Calculated properties

We ran PBE+D3 on an isolated sheet of Cd1 Cl2 (space group R-3m) (2 ML) and found that its ionization energy is 7.94 eV.
When an isolated sheet of Hf1 Se1 Te1 (space group P3m1) (4 ML) is calculated with PBE+D3(BJ), the mean distance to the nearest neighbour is 2.736 Å, the height between the outermost atoms is 22.53 Å and the mean spacing of the layers is 6.383 Å.
We ran DFT (PBEsol) on the (010) surface plane of Ge1 Si3 W2 (space group Amm2) (t_film = 6.9 Å) and found that its mean distance to the nearest neighbour is 2.536 Å, its distance between the film's outermost nuclei is 5.068 Å and its shortest distance between two atoms is 2.467 Å.
We ran DFT (PBEsol) on Cd1 Mg1 O3 Zn1 (space group P3m1) (remark: doubtful: it includes the strain energy of another functional's geometry) and found that its formation energy is -1.68 eV per atom.
When calcite-type AlBO3 is calculated with MACE-MPA-0 (machine-learned potential), the highest zone-centre vibration of the computed cell is 1204 cm⁻¹.
We ran vdW-DF-C09 on the (11-20) surface plane of Ga2 N1 P1 (space group P3m1) (t_film = 5.3 Å) and found that its ionization energy is 5.34 eV.
We ran DFT (PBEsol) on ilmenite-type ZnSnO3 (space group R-3) and found that its density is 6.776 g/cm³, its mean distance to the nearest neighbour is 2.030 Å, its lattice constant a is 5.302 Å, its lattice constant c is 14.02 Å and its mean distance from Zn to its 6 nearest neighbours is 2.153 Å. Experimentally, it has a = 5.284, c = 14.091 Å (powder, X-ray diffraction).
When La1 O4 Ta1 (space group Cmc2_1) is calculated with DFT (PBE) (remark: doubtful: it includes the strain energy of another functional's geometry), the formation energy is -3.29 eV per atom.
We ran vdW-DF on a sheet of TiSnS4 (space group P2/m) (3 layers) (remark: doubtful) and found that its work function is 6.57 eV.
When the (11-20) surface plane of F4 In1 Na1 (space group R-3m) (t_film = 3.9 Å) is calculated with DFT (PBE), the mean distance to the nearest neighbour is 2.114 Å, the distance between the film's outermost nuclei is 2.558 Å and the shortest distance between two atoms is 2.038 Å.
When the (11-20) surface plane of Al1 In1 Sb2 (space group R3m) (t_film = 9.0 Å) is calculated with DFT (r2SCAN), the ionization energy is 4.96 eV.
We ran DFT (r2SCAN) on F1 Fe1 O4 S1 (space group C2/c) (remark: not the ground state) and found that its formation energy is -1.72 eV per atom.